Calculated properties

At the r2SCAN level, Fe2Se3 (space group Cmc21) shows a calculated least direct gap of 0.63 eV.
According to r2SCAN, LiEuSb (space group P-6m2, #187) has a calculated band gap of 0.00 eV.
At the HSE06 level, Sr5SnBr6 (space group C2/m) shows a calculated least direct gap of 1.47 eV.
According to r2SCAN, MnAs8Te (space group P21/m, #11) has a density of 5.08 g/cm³ and a cohesive energy of 2.94 eV/atom.
At the PBE level, Cs2SrI6 (space group P4/mnc) shows a net moment of 0.00 μB/atom.
According to r²SCAN+rVV10, harmonic, Co2TiTa2Te4 (space group P-3m1) has a lowest optical phonon at Γ (negative if imaginary) by r2SCAN of 17 cm⁻¹, a highest phonon at Γ without the LO shift by r2SCAN of 299 cm⁻¹, a lowest phonon among the waves that double the cell (negative if imaginary) by r2SCAN of 9 cm⁻¹, a most imaginary phonon (negative, or 0 if there is none) by r2SCAN of 0 cm⁻¹, a top of the phonon spectrum by r2SCAN of 301 cm⁻¹ and a mean phonon frequency by r2SCAN of 156 cm⁻¹.
Experimentally, Na3PaF8 (I4/mmm) has a volume of 13.38 Å³/atom (100 K, diffraction). According to the RPA on the volume (on PBEsol's orbitals), Na3PaF8 (space group I4/mmm, #139) has a volume by the RPA of 13.41 Å³ per atom.
According to PBE, EuHfO3 (space group R-3c, #167) has an energy of formation of -3.28 eV/atom.
According to r2SCAN, NaLaRu2O6 (space group R32, #155) has a largest atomic moment of 1.12 μB, a magnetisation of 0.40 T, a size of the spin polarisation at Fermi level of 100 % and a lead of parallel spins over the best other order of 56 meV per magnetic atom.
According to r2SCAN, LuOF (space group R-3m, #166) has an energy of formation of -4.13 eV/atom.
At the r²SCAN+D4 level, NH4PBr4 (space group P21) shows a volume of 21.1 Å³/atom.
According to r²SCAN+rVV10, CdGa4Sb4Se (space group R3m, #160) has an energy of formation of -0.30 eV/atom.
According to PBEsol, Fe8H3 (space group Pbam, #55) has an energy of formation of -0.01 eV/atom.
According to r²SCAN+D4, ScAsO3 (space group R3c, #161) has a net moment of 0.00 μB/atom.
At the r²SCAN+U level, Co4Fe5Ge3O16 (space group Cm, #8) shows a volume of 10.7 Å³/atom.
At the HSE06 level, KCuFeF6 (space group Cc) shows an energy of formation of -2.49 eV/atom.
As measured, LaGe2 (I41/amd) has a density of 7.059 g/cm³ (α-ThSi2 type, pycnometric). At the r2SCAN level, alpha-ThSi2-type LaGe2 shows a density of 6.52 g/cm³, an energy above competing phases of 16 meV/atom, a cohesive energy of 4.64 eV/atom and a states at Fermi level of 0.39 per eV per atom.
At the PBE level, La4Pb2I (space group I-42d) shows a density of 7.61 g/cm³, an energy above competing phases of 43 meV/atom, a cohesive energy of 4.16 eV/atom and a states at Fermi level of 1.14 per eV per atom.
According to r2SCAN, ThZrFe4 (space group F-43m, #216) has an energy of formation of 0.04 eV/atom.
According to r²SCAN+U, Ni2Mn3O8 (space group P63mc, #186) has a calculated least direct gap of 2.07 eV.
At the r2SCAN level, NaCrVF6 (space group P42nm, #102) shows a density of 3.63 g/cm³, an energy above competing phases of 7 meV/atom and a cohesive energy of 4.70 eV/atom.
According to r2SCAN, LiNiSn (space group Cmcm, #63) has an energy of formation of -0.19 eV/atom.
According to r²SCAN+rVV10, AgRuF4 (space group P21/c, #14) (remark: the magnetic order is undecided) has a net moment of 0.17 μB/atom.
According to r²SCAN+rVV10, Ni2HfTe3 (space group P21/m, #11) has a volume of 23.8 Å³/atom.
At the r²SCAN+U level, Rb2HgMnCl6 (space group Fm-3m, #225) shows a density of 3.83 g/cm³ and an energy above competing phases of 22 meV/atom.
At the r²SCAN+U level, Mn3Br5 (space group P21/m, #11) (remark: the magnetic order is undecided) shows a largest atomic moment of 4.59 μB, a magnetisation of 0.00 T and a lead of parallel spins over the best other order of -99 meV per magnetic atom.
According to r2SCAN, Ti2SeS2 (space group Immm, #71) has a calculated band gap of 0.00 eV.
According to r2SCAN, Ti9Ni7 (space group Amm2) (no spin) has a volume of 13.9 Å³/atom.
At the HSE06 level, LiPrO2 (space group P4/mmm, #123) (remark: 4f levels left out) shows a calculated band gap of 1.98 eV.
According to r2SCAN, L12 MgAl3 has an energy of formation of 0.01 eV/atom.
At the r²SCAN+U level, LiMn3O6 (space group Pmn21, #31) shows a density of 4.50 g/cm³.
According to HSE06, CsScCl3 (space group P63/mmc) has a calculated band gap of 0.00 eV.